formula & space group & system & functional & result & experiment \\
\hline
Y4CNS2 & P2/m & +1.6% biaxial strain in the (001) plane, other dimensions held & HSE03 & average DOS within approximately ±0.2 eV of the Fermi level 0.207 states/eV per atom; elastic strain energy 8.164 meV/atom; average in-plane normal stress (+ tensile, − compressive) 4.379 GPa & - \\
cubic iron monoaluminide & Pm-3m & -2% uniaxial strain along [110] & PBEsol & average DOS within approximately ±0.2 eV of the Fermi level 1.089 states/eV per atom; average band velocity magnitude at E$_F$ 3.171 10⁵ m/s; spin polarization near the Fermi level -71.92 %; largest local magnetic moment (spin contribution) 0.709 Bohr magnetons; elastic strain energy 4.150 meV/atom; uniaxial normal stress (compression negative) -5.849 GPa & unstrained FeAl (Pm-3m): ordered moment 0 μB (for Fe) \\